Simulation summary

| crystal | symmetry | system | functional | volume [Å³/atom] | observed |
|---|---|---|---|---|---|
| SnGeSSe | R3m | -1.5% equibiaxial strain in (0001) | PBEsol | 22.5 | - |
| W<sub>2</sub>RuAl<sub>5</sub> | P4/mmm | - | PBE | 15.2 | - |
| HgTe | F-43m | - | MS2 | 34.3 | volume = 33.50 Å³/atom (diffraction) |
| Na | P63/mmc | - | PBE+D4 | 37.3 | volume = 37.81 Å³/atom (5 K, diffraction) |
| ordered AlP<sub>0.5</sub>Sb<sub>0.5</sub> | P3m1 | -4.5% equibiaxial strain in (0001) | PET-OMat-S (machine-learned potential) | 23.6 | - |
| indium(III) nitride (InN) | - | - | PBEsol | 15.4 | volume = 15.39 Å³/atom (diffraction) |
| half-Heusler hafnium nickel tin | - | - | r2SCAN | 18.6 | volume = 18.76 Å³/atom (diffraction) |
| Sc<sub>2</sub>BGe<sub>2</sub> | I4/mmm | - | r2SCAN | 19.3 | - |
| AlSb | F-43m | - | PBEsol | 29.3 | volume = 28.86 Å³/atom (diffraction) |
| potassium fluoride (KF) | Fm-3m | - | PET-OMAD-S (machine-learned potential) | 18.7 | volume = 19.11 Å³/atom (diffraction) |
| shandite-type Ni<sub>3</sub>Sn<sub>2</sub>S<sub>2</sub> | R-3m | P = 2.5 GPa | PBEsol | 15.4 | Ni3Sn2S2 (R-3m) at ambient pressure: volume = 16.25 Å³/atom (diffraction) |
| GaAlN2 | P3m1 | +2% biaxial strain in the (0001) plane | rSCAN | 11.4 | - |
| B1 barium monoxide | - | - | LDA | 20.3 | - |
| rock-salt calcium sulphide | - | P = 4 GPa | PBEsol | 21.2 | CaS (Fm-3m) at ambient pressure: volume = 23.03 Å³/atom (diffraction) |
| hcp Y | P63/mmc | at 3 GPa | PBEsol | 29.4 | Y (P63/mmc) at ambient pressure: volume = 33.18 Å³/atom (diffraction) |
| normal spinel Mg2SnO4 | Fd-3m | - | PBEsol | 11.3 | - |
| Ge<sub>2</sub>Si | I4<sub>1</sub>/amd | - | PBEsol | 21.9 | - |
| rock-salt tin arsenide | Fm-3m | P = 1.5 GPa | r2SCAN | 23.3 | - |
| Li | Im-3m | -1.6% biaxial strain in the (001) plane | rev-vdW-DF2 | 20.4 | unstrained Li (Im-3m): volume = 21.05 Å³/atom (20 K, diffraction) |
| Al<sub>2</sub>GaP<sub>2</sub>As | I-4m2 | - | PET-OMAD-S (machine-learned potential) | 21.1 | - |
| Mo<sub>2</sub>AlN | P6<sub>3</sub>/mmc | - | r2SCAN | 12.7 | - |
| rock-salt hafnium monocarbide | - | - | r2SCAN | 12.5 | - |
| WC-type tantalum mononitride | - | P = 12 GPa | PBEsol | 10.3 | TaN (P-6m2) at ambient pressure: volume = 10.78 Å³/atom (diffraction) |
| β′-MgAg | - | - | PBE | 18.5 | volume = 17.64 Å³/atom (diffraction) |
| AlBNAs | R3m | - | PBEsol | 12.4 | - |
| IrPtAg2 | P4/mmm | - | PBEsol | 15.5 | - |
| Au<sub>2</sub>PdSn | P-6m2 | - | MACE-MPA-0 (machine-learned potential) | 21.8 | - |
| zinc-blende CdS | F-43m | - | PBEsol | 24.8 | volume = 24.81 Å³/atom (diffraction) |
| gamma-TiCu | P4/nmm | - | PBEsol | 13.8 | volume = 14.22 Å³/atom (diffraction) |
| LaRu<sub>2</sub>Si<sub>2</sub> | I4/mmm | - | PBEsol | 17.4 | - |
| Mg<sub>3</sub>NF<sub>3</sub> | Pm-3m | +2.4% equibiaxial strain in (111) | LDA | 10.6 | unstrained Mg3NF3 (Pm-3m): volume = 10.71 Å³/atom (diffraction) |
| hcp magnesium metal | P6<sub>3</sub>/mmc | +0.5% equibiaxial strain in (0001) | PBEsol | 22.7 | unstrained Mg (P63/mmc): volume = 23.24 Å³/atom (diffraction) |